1. Hg6Si2O7 (C2/m), +0.5% uniaxial strain along [010]: DFT-PBEsol longest distance from Si to its first shell of neighbours 1.655 Å
2. SiPS3 (Pc, No. 7): r2SCAN+rVV10 calculated smallest direct gap 1.870 eV
3. Ru4C (Pm-3m, No. 221): DFT-PBE formation energy 0.38 eV/atom
4. Pb2ZrHfO6 (P4mm, No. 99): DFT-PBEsol density 9.113 g/cm³, mean distance to the nearest neighbour 2.130 Å, lattice constant a 5.811 Å, lattice constant c 4.210 Å, mean distance from the Hf site to its 5 nearest neighbours 2.047 Å
5. AsTaF8 (Cmmm, No. 65), P = 2 GPa: PBE+D3(BJ) lattice constant a 5.740 Å, lattice constant b 7.082 Å, lattice constant c 6.759 Å, density 4.930 g/cm³, mean distance to the nearest neighbour 1.905 Å, shortest distance from Ta to its first shell of neighbours 1.888 Å
6. 3R-MoS2, P = 0.5 GPa: GFN1-xTB (tight binding) (remark: doubtful: it relaxed to a cell whose proportions differ from the given one's by over 8%) volume 17.6 Å³/atom [measured: MoS2 (R3m) at ambient pressure: volume 17.61 Å³/atom (diffraction)]
7. LaYCuO4 (Aem2): MACE-MPA-0 (machine-learned potential) volume 13.3 Å³/atom
8. Hf3ZrSe4Te4, freestanding sheet, biaxially strained in plane by +3%: DFT-HSE06 calculated smallest direct gap 0.744 eV
9. sibirskite (CaHBO3), under biaxial strain of +2% in the (001) plane, other dimensions fixed: DFT-PBE electron effective mass 0.52 m_e
10. BaAl2SnO6 (P4/mmm, No. 123): DFT-PBEsol volume 10.7 Å³/atom
11. Mn2Ni4ZnSi (R-3m), on the lattice of Mn2Ni4HgSi: optB88-vdW magnetic moment 1.00 μB/atom
12. fluorite-type PtSn2 (Fm-3m, No. 225): DFT-PBEsol volume 22.4 Å³/atom [measured: volume 22.19 Å³/atom (diffraction)]